Within DFT-LDA, V3S4Se2 (P3m1) is found to have a magnetic moment of 0.16 μB/atom.

Ag4AuRh (Pmmm) was studied in PBEsol+DMFT, where its largest lasting moment of a d shell in the paramagnet equals 0.287 μB, its largest instantaneous moment of a d shell equals 1.190 μB and its mass enhancement of the quasiparticles equals 1.344.

AlMnSi (P4_2/mmc) was studied in GGA-PBEsol, where its formation energy equals -0.27 eV/atom.

AlHfO6Sr2 (Fm-3m) was studied in HSE, where its calculated band gap equals 0.00 eV.

Within r²SCAN, CaF6Th (Fm-3m) is found to have an electron effective mass of 0.66 m_e.

Within SevenNet-l3i5 (machine-learned potential), AlCuRh2 (P4/mmm) is found to have a bulk modulus of 180 GPa.

Within HSE, Ge3Se4O2 (P1) is found to have a mean distance from Se to its 2 nearest neighbours of 2.375 Å.

Within GGA-PBEsol, AlCaMgZn2 (I-4m2) is found to have a formation energy of -0.21 eV/atom.

GeMg3P4Rb2 (C222) was studied in r²SCAN (remark: doubtful), where its hole mass (harmonic mean over directions) equals 1.011 m_e.

Cd3SSe4Sn2 (R3m) (at the lattice parameters of Sn2Ge3SSe4) was studied in GGA-PBEsol (remark: without LO-TO splitting), where its highest zone-center phonon equals 210 cm-1.

Mg2CdZnSe4 (P-42m) was studied in PBEsol+U, where its electron effective mass equals 0.14 m_e.

anticotunnite dilithium oxide (uniaxial [010] strain of -0.5%) was studied in AM05, where its volume equals 7.9 Å³/atom. Experiment gives unstrained Li2O (Fm-3m) a volume of 8.18 Å³/atom (diffraction).

AuCuPd2V6 (Amm2) (uniaxial [001] strain of -1%) was studied in r²SCAN, where its lattice constant a equals 4.286 Å, its lattice constant b equals 4.289 Å, its lattice constant c equals 15.02 Å, its density equals 9.373 g/cm³, its mean distance to the nearest neighbour equals 2.572 Å and its shortest distance from Cu to its first shell of neighbours equals 2.639 Å.

As2CdSn2 (R-3m) (sheared by +1.5% between the [11-20] and [1-100] axes) was studied in GGA-PBEsol, where its density of states within about 0.2 eV of the Fermi level equals 0.283 states/eV per atom, its energy relative to the unstrained cell equals 0.490 meV/atom and its shear stress equals 0.441 GPa.

Ga3Hf2Ir3Mg3Ti (Imm2) was studied in HSE, where its volume equals 15.7 Å³/atom.

MoB3 (R-3m) was studied in BLYP, where its calculated band gap equals 0.00 eV.

Within BEEF-vdW, AlCu (Pm-3m) ((001) biaxial strain, ε = +1.6%) (remark: without LO-TO splitting) is found to have a highest zone-center phonon of 250 cm-1.

Within HSE, CNRuTi (Amm2) is found to have a calculated band gap of 0.00 eV.

Within GGA-PBEsol, MgZnO2 (R3m) (+2% biaxial strain in the (0001) plane) (remark: doubtful) is found to have a hole mass (harmonic mean over directions) of 0.668 m_e.

Within r²SCAN, Hf2Mo (Cmcm) (uniaxial [010] strain of -1%) is found to have a longest distance from Mo to its first shell of neighbours of 2.998 Å.

Cs2Mg2S4Sr (C2/m) was studied in HSE, where its volume equals 30.0 Å³/atom.

Within AK13, barium aluminum tantalate (Fm-3m) is found to have a calculated smallest direct gap of 4.159 eV.

La3TeS2 (P-3m1) was studied in PET-OMat-S (machine-learned potential), where its volume equals 28.1 Å³/atom.

Within GGA-PBEsol, AlBN2 (Pmc2_1) is found to have a volume of 8.0 Å³/atom.